Simulation summary

HSE06 hybrid DFT predicts that LaMoSbO6 [P312] (remark: doubtful: it includes the strain energy of another functional's geometry) has a heat of formation of -2.20 eV atom⁻¹.

mBEEF predicts that Mo4NiGaC2 [P-6m2] has an electronic density of states near the Fermi level (within about 0.2 eV) of 0.738 states/eV per atom.

HSE06+BSE gives ZnBi2O6 [Pnnm] a median energy of optical transitions of 3.730 eV.

HSE06 hybrid DFT gives Ag2ZnSiS4 [Pc] a mean atomic volume of 21.1 Å³/atom.

DFT-LDA gives WC-type ruthenium monoboride (at 6 GPa) a mean atomic volume of 9.6 Å³/atom.

PET-MAD-S 1.6+D3(BJ) (machine-learned potential) predicts that Rb3KCu2As2 [Pm] (remark: without LO-TO splitting) has a maximum zone-center phonon frequency (no LO-TO splitting) of 273 1/cm.

HSE06 hybrid DFT predicts that PtN2 [Pa-3] (+1% uniaxial strain along [001]) has a crystal density of 13.44 g/cm^3, a mean nearest-neighbor separation of 1.632 Å, a minimum distance from Pt to its nearest neighbors of 2.066 Å, a longest Pt–X distance (X = first-shell neighbor) of 2.083 Å and an average lateral strain of -0.103 %.

HSEsol gives LaTaN2O [Fmmm] (started as C2/m) a theoretical energy gap of 1.56 eV. When LaTaN2O (C2/m) is measured, the band gap is 1.99 eV (powder, diffuse reflectance).

SevenNet-l3i5 (machine-learned potential) gives PbRh2S6 [P-31m] (remark: doubtful: it relaxed to a cell whose proportions differ from the given one's by over 8%; without LO-TO splitting) a maximum zone-center phonon frequency (no LO-TO splitting) of 334 1/cm.

r2SCAN+D3(BJ) gives Sc2Sb2S3Te3 [P2/m] a heat of formation of -1.00 eV atom⁻¹.

PET-OMat-S (machine-learned potential) predicts that Mn2Co4AlSi [R-3m] has a mean atomic volume of 11.4 Å³/atom.

r2SCAN meta-GGA predicts that Y6AsBi3Sb2 [C2] (+1.5% uniaxial strain along [100]) has a theoretical energy gap of 0.00 eV.

HSE06+D3 predicts that C5H5ClIN [P21/m] (-2.25% uniaxial strain along [001], other dimensions held) has a me* of 2.67 m0.

r2SCAN meta-GGA gives Pb2CdSnTe4 [R3m] a me* of 0.17 m0.

HSE06 hybrid DFT predicts that CsHBr2 [I4/mcm] has a me* of 0.37 m0.

DFT-LDA gives Ga4NbSe8 [C2/m] a theoretical energy gap of 0.00 eV.

GGA-PBEsol gives tetragonal BaYFe4O7 an electronic density of states near the Fermi level (within about 0.4 eV) of 0.548 states/eV per atom, a spin polarization near EF of -92.45 % and a maximum spin magnetic moment on a single atom of 3.608 μ_B.

HSE06 hybrid DFT gives Ca4TeSF4 [Cmmm] (-1.2% uniaxial strain along [010]) a theoretical energy gap of 3.32 eV.

PBEsol+D3(BJ)-ATM+SOC predicts that vacancy-ordered double perovskite Cs2SnBr6 [Fm-3m] has a mean atomic volume of 32.4 Å³/atom.

HSE06 hybrid DFT gives CoRh3As4P4 [P1] a theoretical Eg (direct) of 0.895 eV.

r2SCAN meta-GGA predicts that La3Pt2Ge2 [Immm] has a mean atomic volume of 25.5 Å³/atom.

GGA-PBEsol gives anti-B-sesquioxide-type magnesium nitride a mean atomic volume of 11.6 Å³/atom.

r2SCAN meta-GGA predicts that TiMnCrO6 [P312] (+2.4% shear strain between [0001] and [1-100]) (remark: not the ground state) has a maximum spin magnetic moment on a single atom of 2.784 μ_B.

r2SCAN+rVV10 gives C5H8Te3 [C2/c] (at 4 GPa) a directional harmonic mean hole mass ⟨1/mh*⟩⁻¹ of 0.529 m0.

r2SCAN meta-GGA gives In3Ga3PSb5 [Pmm2] (-3.6% biaxial strain in the (001) plane, other dimensions held) a theoretical energy gap of 0.00 eV.

PET-OMat-S (machine-learned potential) gives Sn4Zn2Se5Te [P3m1] a heat of formation of -0.39 eV atom⁻¹.

r2SCANh predicts that elpasolite Cs2KGaF6 has a theoretical energy gap of 8.20 eV.

GGA-PBEsol predicts that cubic BaZrO3 [Pm-3m] (-3% biaxial strain in the (110) plane) has a directional harmonic mean hole mass ⟨1/mh*⟩⁻¹ of 1.226 m0, an energy difference ΔE with respect to the unstrained lattice of 28.41 meV per atom and a mean in-plane stress σ∥ (positive = tensile) of -10.91 GPa.

r2SCAN meta-GGA predicts that Mg4La2PtAg [Amm2] has an electronic density of states near the Fermi level (within about 0.2 eV) of 0.517 states/eV per atom, a Hill shear modulus of 26.23 GPa, an E_VRH of 67.92 GPa, a Poisson's ratio (Hill) of 0.294, a longitudinal wave velocity of the polycrystalline aggregate of 3.948 km/s and a S-wave velocity of the polycrystalline material of 2.131 km/s.

GGA-PBEsol gives cubic cesium lead bromide a directional harmonic mean hole mass ⟨1/mh*⟩⁻¹ of 0.134 m0. In the lab, CsPbBr3 (Pnma) shows a hole mass of 0.26 m_e (angle-resolved photoelectron spectroscopy).

r2SCAN meta-GGA gives AgNiS2 [P63/mmc] a mean atomic volume of 17.4 Å³/atom.

BLYP predicts that CdHfPd2 [Fm-3m] has a bulk modulus of 125 GPa.